## Cr3 Ge2 Mo3 (R-3), m/n superlattice, m = 2, n = 2
SevenNet-0 (machine-learned potential) results
bulk modulus: 202 GPa

## tetragonal SiS2 (I-42d)
PET-OMat-S (machine-learned potential) results
bulk modulus: 24 GPa

## Li2 Nb1 O4 Ta1 (P-3m1), m/n superlattice, m = 2, n = 2
MACE-MPA-0 (machine-learned potential) results
bulk modulus: 178 GPa

## Mn1 Ni6 Pt1 (P4/mmm), m/n superlattice, m = 1, n = 1
PET-OMat-S (machine-learned potential) results
bulk modulus: 183 GPa

## SrCaAg2AsP (P-3m1), 2 + 2 superlattice
DFT (r2SCAN) results
bulk modulus: 61 GPa

## B1 Pd1 Pt1 (Pmn21), m/n superlattice, m = 1, n = 1
MACE-MPA-0 (machine-learned potential) results
remark: doubtful: it relaxed to a cell whose proportions differ from the given one's by over 8%
bulk modulus: 201 GPa

## Al2AsP (P-3m1), 2 + 2 superlattice
DFT (r2SCAN) results
bulk modulus: 102 GPa

## Ba3 Ca4 Si2 Sn2 Sr1 (P1), m/n superlattice, m = 2, n = 2
PET-OMat-S (machine-learned potential) results
bulk modulus: 29 GPa

## cubic ZrN
DFT (r2SCAN) results
bulk modulus: 264 GPa
experiment: bulk modulus = 216 GPa (single crystal, from measured single-crystal elastic constants)

## CrWB8 (P2/m), 1 + 1 superlattice
PET-OMat-S (machine-learned potential) results
bulk modulus: 266 GPa

## Co1 Ir1 Li1 Si1 (R-3m), m/n superlattice, m = 2, n = 2
SevenNet-0 (machine-learned potential) results
bulk modulus: 182 GPa

## Ca2 In1 Pd2 (Immm)
PET-OMAD-S (machine-learned potential) results
bulk modulus: 66 GPa

## Hf1 In1 Ti3 Zr3 (P3m1), m/n superlattice, m = 2, n = 2
PET-OMat-S (machine-learned potential) results
bulk modulus: 92 GPa

## Au1 In3 La1 (I4mm)
hybrid DFT (HSE06) results
bulk modulus: 71 GPa

## Cu2PdAuSn2 (I4mm), 1 + 1 superlattice
MACE-MPA-0 (machine-learned potential) results
bulk modulus: 89 GPa

## Ag1 Au1 Ba2 F2 O4 Sr2 (Cm), m/n superlattice, m = 2, n = 2
DFT-PBEsol results
bulk modulus: 50 GPa

## Cd1 Hg1 Se2 (P-4m2), m/n superlattice, m = 1, n = 1
vdW-DF3-opt2 results
bulk modulus: 48 GPa

## Co2 Ir1 Mo4 Rh1 (P4/nmm), m/n superlattice, m = 2, n = 2
PET-OMat-S (machine-learned potential) results
bulk modulus: 255 GPa

## Al2 Co1 Fe3 In2 (P4mm), m/n superlattice, m = 2, n = 2
SevenNet-l3i5 (machine-learned potential) results
bulk modulus: 155 GPa

## NiAs-type AlP (P63/mmc)
DFT (LDA) results
bulk modulus: 113 GPa
experiment: AlP (F-43m): bulk modulus = 95 GPa

## Cu2 In1 Sn1 (P-6m2), m/n superlattice, m = 1, n = 1
DFT-PBEsol results
bulk modulus: 92 GPa

## Ba2 Nb1 O6 Zr1 (P4/mmm), m/n superlattice, m = 1, n = 1
MACE-MPA-0 (machine-learned potential) results
bulk modulus: 149 GPa

## Ca2 Co2 Si1 Sn1 (P4mm), m/n superlattice, m = 1, n = 1
MACE-MPA-0 (machine-learned potential) results
bulk modulus: 63 GPa

## Pd4NiCu3 (P4/mmm)
DFT-PBEsol results
bulk modulus: 190 GPa

## Cd2 Hg1 S4 Zn1 (Pc), m/n superlattice, m = 2, n = 2
PET-OMat-S (machine-learned potential) results
bulk modulus: 55 GPa

## Co2 Ge1 Ir2 Si1 (P4/nmm), m/n superlattice, m = 2, n = 2
PET-OMat-S (machine-learned potential) results
bulk modulus: 222 GPa

## Al1 La1 Se1 Te1 (P1), m/n superlattice, m = 2, n = 2
DFT (r2SCAN) results
bulk modulus: 55 GPa

## Ce1 Cu1 Si1 (P63/mmc)
MACE-MPA-0 (machine-learned potential) results
bulk modulus: 74 GPa

## HfMn2As2 (I4/mmm)
PET-OMat-S (machine-learned potential) results
bulk modulus: 172 GPa

## Ca1 Se3 Sn2 (P-3m1)
PET-MAD-S 1.6 (machine-learned potential) results
bulk modulus: 52 GPa

## Co1 Ni1 W8 (P4/n), m/n superlattice, m = 2, n = 2
PET-OMat-S (machine-learned potential) results
bulk modulus: 260 GPa

## B3 Mo2 (Cmcm)
MACE-MPA-0 (machine-learned potential) results
bulk modulus: 332 GPa